Calculated properties

According to rigid-ion Morse (force field), rhombohedral Sn2CoMnO6 in R3 (remark: not the ground state) has a compression modulus of 145 GPa. According to PET-OMat-S (machine-learned potential), monoclinic Ni4ReMo in C2/m has a compression modulus of 243 GPa. At the PET-MAD-S 1.6 (machine-learned potential) level, monoclinic AuAgK4Sb2 in C2/m shows a compression modulus of 17 GPa. According to MACE-MPA-0 (machine-learned potential), trigonal Co3FeAl2 in P-3m1 has a compression modulus of 192 GPa. At the rev-vdW-DF2 level, rhombohedral BiSnSbTe4 in R3m shows a compression modulus of 33 GPa. At the PET-OMat-S (machine-learned potential) level, monoclinic Mg3STe2 in C2/m shows a compression modulus of 53 GPa. At the PET-MAD-S 1.6 (machine-learned potential) level, monoclinic Al4Cd2Se5S3 in Cm shows a compression modulus of 78 GPa. According to GFN1-xTB (tight binding), trigonal Al2InP3 in P3m1 has a compression modulus of 69 GPa. At the PET-MAD-S 1.6 (machine-learned potential) level, CuAu-type InCuSe2 shows a compression modulus of 59 GPa. When InCuSe2 (I-42d) is measured, the bulk modulus is 72 GPa (X-ray diffraction in a diamond anvil cell). At the PET-MAD-S 1.6 (machine-learned potential) level, trigonal MoSi4C5 in P3m1 shows a compression modulus of 206 GPa. At the DFT-PBE level, trigonal Zn3CdMg2O6 in P31m shows a compression modulus of 116 GPa. At the PET-MAD-S 1.6 (machine-learned potential) level, trigonal Cu2SSe in P3m1 shows a compression modulus of 72 GPa. According to PET-OMat-S+D3(BJ) (machine-learned potential), orthorhombic HgCd2STe2 in Imm2 has a compression modulus of 44 GPa. At the MACE-MPA-0 (machine-learned potential) level, monoclinic Al2AsSb in Cm shows a compression modulus of 62 GPa. According to EAM (force field), Co3Ag in Pm-3m has a compression modulus of 160 GPa. According to SevenNet-0 (machine-learned potential), monoclinic Al2Ga2InN5 in Cm has a compression modulus of 174 GPa.